DFT results

With DFT-r2SCAN, we obtain for ZnCd3S3Te (P3m1) (uniaxially strained by +2% along [11-20]) an atomic volume of 26.3 Å^3/atom.

With PET-OMat-S (machine-learned potential), we obtain for Rb2Ag2HfTe4 (C2/m) a bulk modulus of 25 GPa.

Calculations on STO (P4mm) with PBEsol+U (remark: doubtful) yield a calculated band gap of 2.22 eV. In experiments on SrTiO3 (cubic perovskite, Pm-3m), the band gap is 3.1 eV.

Calculations on Cd2SeTe (P3m1) with bond-order (force field) yield a Debye temperature derived from elastic moduli of 186.5 K.

With PBEsol+D3, we obtain for SrRb2F2I2 (I4/mmm) an atomic volume of 30.1 Å^3/atom.

Calculations on γ-tellurium dioxide (P212121) (uniaxially strained by -1% along [001]) with DFT-PBEsol yield an atomic volume of 14.9 Å^3/atom. In experiments on unstrained TeO2 (P212121), the volume is 15.23 Å³/atom (diffraction).

With DFT-HSE06, we obtain for Al2In3As2Sb3 (Cm) a calculated smallest valence-to-conduction band gap at the same k-point of 0.743 eV.

Calculations on ZrPdF6 (R-3) (under 3 GPa) with DFT-r2SCAN yield a density of states within about 0.2 eV of the Fermi energy of 1.097 states/eV per atom.

With r2SCAN-L, we obtain for Nb4ReMo (Cmmm) (at 4.5 GPa) a density of states within about 0.2 eV of the Fermi energy of 0.579 states/eV per atom.

Calculations on Ag2GeSTe2 (Cmc21) (uniaxially strained by +1.6% along [100], zero transverse strain) with DFT-r2SCAN yield an absorption edge at α = 10 μm⁻¹ of 0.993 eV, a reflectivity at 589 nm of 29.73 %, an index of refraction n for 589 nm light of 2.883, a k (589 nm) of 1.155, an index of refraction n for 193 nm light of 1.755 and a k (193 nm) of 1.926.

Calculations on Al4CuPt2 (I4/mmm) with DFT-PBEsol yield a bulk modulus of 129 GPa.

Calculations on CoCu5Pd3 (Imm2) with DFT (LDA) yield a density of states within about 0.2 eV of the Fermi energy of 0.965 states/eV per atom, a spin polarization ratio near the Fermi energy of -66.61 % and a largest on-site spin moment of 1.689 Bohr magnetons.

With DFT-r2SCAN, we obtain for PtTaS4 (P2/m) (lattice parameters set to VPtS4 values) a density of states within about 0.2 eV of the Fermi energy of 0.546 states/eV per atom.

With MS1, we obtain for GaInHf4N2 (P-6m2) a density of states within about 0.2 eV of the Fermi energy of 0.296 states/eV per atom.

Calculations on Y4SnSbS2 (P2/m) (-2.4% biaxial strain in the (010) plane, other dimensions held) with r2SCAN+SOC yield a density of states within about 0.2 eV of the Fermi energy of 0.286 states/eV per atom.

With DFT-PBEsol, we obtain for Zn4Cu3Mn (P4/mmm) (+0.75% equibiaxial strain in (100)) a length of lattice vector c of 13.75 Å, a density ρ of 8.407 g/cm^3, a mean distance to the closest neighbouring atom of 2.564 Å, a shortest Zn–X distance (X in the first shell) of 2.558 Å, a longest center-to-vertex distance in the Zn coordination polyhedron of 2.719 Å and an out-of-plane strain ε⊥ for the (100) orientation of -0.753 %.

With rVV10, we obtain for FePt2Mn (Pmmm) (remark: not the ground state) an atomic volume of 14.8 Å^3/atom.

Calculations on Ni9Fe2Ge (P4/mmm) with DFT-r2SCAN yield a lattice constant a of 3.523 Å, a length of lattice vector c of 10.57 Å, a density ρ of 9.022 g/cm^3 and a mean distance to the closest neighbouring atom of 2.478 Å.

Calculations on half-Heusler CoVSb (up-up-down-down antiferromagnetic order) with DFT (LDA) yield a largest on-site spin moment of 0.630 Bohr magnetons and a relative energy (FM start = 0) of 46.66 meV per V atom.

With DFT-HSE06, we obtain for Mn8CrVTa6 (I4/mmm) a calculated band gap of 0.00 eV.

Calculations on L10 FeNi (P4/mmm) (uniaxially strained by +2.25% along [110]) with DFT-PBEsol yield a lattice constant a of 2.481 Å, a length of lattice vector c of 3.520 Å, a density ρ of 8.784 g/cm^3, a mean distance to the closest neighbouring atom of 2.463 Å, a shortest Fe–X distance (X in the first shell) of 2.463 Å and a longest center-to-vertex distance in the Fe coordination polyhedron of 2.506 Å. As measured, unstrained FeNi (P4/mmm) has a = 2.533, c = 3.582 Å (diffraction). As measured, unstrained FeNi (tetrataenite, P4/mmm) has a density of 8.275 g/cm³ (calculated from cell).

Calculations on Li3NbSeTe3 (R3m) with MACE-MPA-0+D3(BJ) (machine-learned potential) yield a bulk modulus of 15 GPa.

With HLE16, we obtain for Cd3BeS2Se2 (R3m) (lattice parameters set to BeZn3S2Se2 values) a calculated band gap of 2.85 eV.

Calculations on beta-PbO (Pbcm) with DD-RSH-CAM yield a calculated smallest valence-to-conduction band gap at the same k-point of 3.559 eV and a median of the optical transition energies of 6.346 eV. In the lab, PbO (P4/nmm) shows a smallest direct gap of 2.84 eV (300 K, optical absorption).

With MVS, we obtain for Al4PtRu3 (R-3m) a density of states within about 0.2 eV of the Fermi energy of 0.315 states/eV per atom.

With DFT-PBEsol, we obtain for Cd3MnS3Se (Amm2) (+2% biaxial strain in the (001) plane) a calculated band gap of 0.41 eV.

Calculations on C14H24Si2 (C2/m) with PET-OMAD-S+D3(BJ) (machine-learned potential) yield an atomic volume of 9.1 Å^3/atom. When it is measured, the volume is 10.27 Å³/atom (173 K, diffraction).

Calculations on Pb3CdSeTe3 (Cm) with DFT-PBEsol yield a calculated band gap of 0.34 eV.

Calculations on VNi4Si3 (Cmm2) with DFT-PBEsol yield an atomic volume of 11.2 Å^3/atom.

Calculations on Zn5NiTi2 (I4/mmm) ((110) in-plane biaxial strain of +1%, no out-of-plane cell relaxation) with DFT-r2SCAN yield a density of states within about 0.2 eV of the Fermi energy of 0.662 states/eV per atom, an energy relative to the unstrained structure of 2.241 meV atom⁻¹ and an average in-plane stress (σxx + σyy)/2 (tensile > 0) of 2.544 GPa.

With DFT-PBEsol, we obtain for Pb4S2SeTe (I-42m) (on the lattice of Hg4S2SeTe) a density of states within about 0.2 eV of the Fermi energy of 0.302 states/eV per atom.

With PET-OMat-S (machine-learned potential), we obtain for H2V2O5 (C2/m) (-1.2% equibiaxial strain in (001)) an atomic volume of 10.0 Å^3/atom.